Computed values

Q: What does HSE give for Ag2CdVS2Te2 (space group Fmm2) (remark: without LO-TO splitting)?
A: The highest optical phonon frequency at Γ is 416 cm⁻¹.

Task: estimate the GGA-PBEsol result for TaPd2Cu (space group I4/mmm, #139) (remark: without LO-TO splitting).
Answer: highest optical phonon frequency at Γ 226 cm⁻¹

Q: What does r²SCAN give for ordered In0.25Ga0.75P0.75Sb0.25 (space group P3m1, #156) ((11-20)-plane biaxial strain: +1.6%) (remark: without LO-TO splitting)?
A: The highest optical phonon frequency at Γ is 352 cm⁻¹.

Task: estimate the LDA result for alpha-MoTe2 (shear strain of +3.6% between the [11-20] and [0001] directions) (remark: without LO-TO splitting).
Answer: highest optical phonon frequency at Γ 296 cm⁻¹
Experiment gives unstrained MoTe2 (P63/mmc) a highest zone-centre phonon of 290 cm⁻¹ (micro-Raman).

Task: estimate the GGA-PBEsol result for ordered Ca2SiSe3.5S0.5 (space group Pm, #6) (+1.6% equibiaxial strain in (100), other strain components zero) (remark: without LO-TO splitting).
Answer: highest optical phonon frequency at Γ 468 cm⁻¹

Q: What does r²SCAN give for Cu2GeSSe2 (space group Cmc21, #36) (remark: without LO-TO splitting)?
A: The highest optical phonon frequency at Γ is 320 cm⁻¹.

Task: estimate the HSE result for K2Na2HgAs2 (space group R-3m, #166) (remark: without LO-TO splitting).
Answer: highest optical phonon frequency at Γ 236 cm⁻¹

Q: What does r2SCAN+rVV10 give for Al2Te3 (space group R-3m) (remark: without LO-TO splitting)?
A: The highest optical phonon frequency at Γ is 321 cm⁻¹.

Task: estimate the HSE result for BaLaS2F (space group P4/nmm) (-1% biaxial strain in the (100) plane) (remark: without LO-TO splitting).
Answer: highest optical phonon frequency at Γ 380 cm⁻¹

Task: estimate the r²SCAN result for CaCrF6 (space group R-3, #148) (remark: without LO-TO splitting).
Answer: highest optical phonon frequency at Γ 633 cm⁻¹

Q: What does r²SCAN give for ordered Mn3In0.5Ga0.5C (space group Fm-3m, #225) (+1% strain applied along the [001] axis) (remark: without LO-TO splitting)?
A: The highest optical phonon frequency at Γ is 633 cm⁻¹.

Q: What does PET-OMAD-S+D3(BJ) (machine-learned potential) give for Ca2CdIBr5 (space group Cm, #8) (remark: without LO-TO splitting)?
A: The highest optical phonon frequency at Γ is 240 cm⁻¹.

Q: What does MACE-MPA-0 (machine-learned potential) give for Ti4AuAg (space group P4/mmm, #123) (remark: without LO-TO splitting)?
A: The highest optical phonon frequency at Γ is 285 cm⁻¹.

Q: What does r²SCAN give for SrAl2C2 (space group P-3m1) (remark: without LO-TO splitting)?
A: The highest optical phonon frequency at Γ is 581 cm⁻¹.

Task: estimate the r²SCAN result for SrLaAuSTe2 (space group Cmcm, #63) (remark: without LO-TO splitting).
Answer: highest optical phonon frequency at Γ 235 cm⁻¹

Task: estimate the GGA-PBEsol result for ordered Mg0.5Hg0.25Zn0.25S (space group P3m1, #156) (remark: without LO-TO splitting).
Answer: highest optical phonon frequency at Γ 377 cm⁻¹